Computed values

Within MACE-MPA-0 (machine-learned potential), Li substituting for Pd in SrRhPdP2 (I-4m2) (1 in 5) is found to have a substitution energy of -0.4 eV.

The (10-10) surface of YPd2Si (P63/mmc) (3.7 Å film) was studied in HSE06, where its work function equals 3.5 eV.

Within HSE06, the orthorhombic Zn2ZrGe2 (110) surface (Cmcm) (11.2 Å thick) is found to have a calculated band gap of 0.0 eV.

V7Sn (I4/mmm) was studied in LDA (remark: doubtful: it includes the strain energy of another functional's geometry), where its energy of formation equals 0.0 eV/atom.

The (110) surface of RhCu4Al5 (P4/m) (9.3 Å film) was studied in r2SCAN, where its work function equals 4.3 eV.

Within r2SCAN+D3(BJ), Zr3SSe3Te2 (Cm) is found to have a density of 5.428 g/cm³, a mean distance to the nearest neighbour of 2.688 Å, a lattice constant a of 14.26 Å, a lattice constant b of 3.839 Å, a lattice constant c of 9.324 Å and a β of the conventional cell of 106.9 °.

Within PBEsol, Pt substituting for Al in B2 NiAl (Pm-3m) (1 in 16) is found to have a density of states within about 0.4 eV of the Fermi level of 0.447 states/eV per atom.

Within HSE06, the Te_Bi defect (site 2 of 2) in triclinic La6As2SbBi3 (P-1) (sublattice concentration 1/9) (remark: doubtful: it includes the strain energy of another functional's geometry) is found to have a substitution energy of -1.7 eV.

Within PBEsol, La3Rh2In3 (P-62m) is found to have a density of states within about 0.2 eV of the Fermi level of 0.723 states/eV per atom, a shear modulus (Hill average) of 26.25 GPa, a Young's modulus (Hill average) of 70.50 GPa, an elastic constant C11 of 106.3 GPa, an elastic constant C12 of 59.04 GPa and an elastic constant C13 of 62.80 GPa.

Within r2SCAN, Ag4Cl2IBr (I-4) is found to have a hole mass (harmonic mean over directions) of 0.816 m_e, a shear modulus (Hill average) of 2.17 GPa, a Young's modulus (Hill average) of 6.38 GPa, a highest zone-centre vibration of the computed cell of 188.9 cm⁻¹, an energy of mixing from Ag2ClBr and Ag2ClI in the I-42d structure of -0.167 meV/atom and a Poisson's ratio (Hill average) of 0.468.

Within PBEsol, cubic Ni8N (Fm-3m) is found to have a bulk modulus of 231 GPa.

Within MACE-MPA-0+D3(BJ) (machine-learned potential), Rb substituting for Cs in Cs2PtF4Cl2 (I4/mmm) (1 in 8) is found to have a substitution energy of 0.1 eV.

The Bi_Sn defect (next to 3 Ge and 1 Sn) in triclinic Sn5SiGe6 (P1) (sublattice concentration 1/10) was studied in PBEsol, where its density of states within about 0.4 eV of the Fermi level equals 0.183 states/eV per atom.

The V_La^0 defect (8-fold site) in trigonal La2Pt3PdSn2 (P3m1) (relative to the pure elements, supercell of 32 atoms) was studied in HSE06 (remark: doubtful: it includes the strain energy of another functional's geometry), where its defect formation energy equals 4.3 eV.

The (001) surface of YNiAl3 (Pnma) (21.1 Å film) was studied in LDA, where its work function equals 3.1 eV.

Within r2SCAN, the Ti_Hf^0 defect in cubic ordered Hf0.5Ti0.5Al2 (F-43m) (calculated in a cell of 48 atoms) is found to have a density of states within about 0.4 eV of the Fermi level of 0.383 states/eV per atom.

Within HISS+SOC, a (111)-oriented film of ordered Mg2Si0.25Sn0.75 (ca. 12 Å thick, outermost magnesium exchanged for cadmium) is found to have a calculated band gap of 0.3 eV.

The Sb_Al^0 defect in hexagonal Zr5AlSb3 (P63/mcm) (relative to the pure elements, supercell of 36 atoms) was studied in r2SCAN, where its defect formation energy equals 0.0 eV.

A neutral Pt vacancy in Fe2Pt (Pnma) (24-atom cell) was studied in r2SCAN+rVV10, where its density of states within about 0.4 eV of the Fermi level equals 0.685 states/eV per atom, its spin polarisation near the Fermi level equals -61.07 %, its net spin moment of the cell equals 50.67 μB and its largest spin moment on one atom equals 3.196 μB.

YGe2TaO8 (I-4m2) was studied in PBEsol, where its elastic constant C33 equals 452.1 GPa, its elastic constant C44 equals 79.09 GPa, its highest zone-centre vibration of the computed cell equals 880.4 cm⁻¹, its Poisson's ratio (Hill average) equals 0.315, its longitudinal speed of sound in a polycrystal equals 7.011 km/s and its transverse speed of sound in a polycrystal equals 3.646 km/s.

Within r2SCAN+D3(BJ), the Ge_Mg defect in rocksaline MgMoN2 (sublattice concentration 1/8) is found to have a substitution energy of 5.0 eV.

Within r2SCAN+D3(BJ), Y substituting for La (next to 1 Ga and 7 Zn) in La4Zn3Ga (R-3m) (1 in 16) is found to have a density of states within about 0.4 eV of the Fermi level of 0.872 states/eV per atom.

tetragonal Sc2TiRh5B2 (P4/mbm) was studied in r2SCAN+SOC, where its density of states within about 0.4 eV of the Fermi level equals 0.270 states/eV per atom.

Within PBEsol, the rhombohedral Hf3C2 (11-20) surface (R-3m) (9.8 Å thick) is found to have a work function of 3.3 eV.

The Lu_Ir defect in trigonal IrSn (P-3m1) (sublattice concentration 1/18) was studied in r2SCAN, where its density of states within about 0.4 eV of the Fermi level equals 0.411 states/eV per atom.

A neutral H interstitial in Zn3STe2 (P63mc) (36-atom cell) was studied in Hartree-Fock, where its net spin moment of the cell equals 1 μB and its largest spin moment on one atom equals 0.166 μB.

Ba4TeSeI2 (Cmmm) was studied in r2SCAN, where its volume equals 41 Å³/atom.

The Nb_Hf^0 defect (site 1 of 3) in trigonal Hf3NbC2Si2 (P3m1) (relative to the pure elements, supercell of 32 atoms) was studied in LDA (remark: doubtful: it includes the strain energy of another functional's geometry), where its defect formation energy equals 0.5 eV.

Within DD-r2SCANH, the Ta_Ir defect in CoSb2-type IrN2 (sublattice concentration 1/12) is found to have a calculated widest gap near the Fermi level of 0.599 eV and a calculated gap between filled and empty levels of 0.599 eV.

Within HSE06, the tetragonal Rb2HgGeSe4 (100) surface (I-4) (3.9 Å thick) is found to have a surface energy of 0.2 J/m2.

Within r2SCAN, monoclinic KH3Cu2P2O8F2 (C2/m) is found to have a lattice constant a of 9.083 Å, a lattice constant b of 6.352 Å and a lattice constant c of 7.825 Å.

The Sb_S defect in orthorhombic PdPS (Pbcn) (sublattice concentration 1/16) was studied in HSE06+D3(BJ), where its calculated widest gap near the Fermi level equals 0.513 eV and its calculated gap between filled and empty levels equals 0.000 eV. When undoped PdPS (Pbcn) is measured, the band gap is 1.45 eV.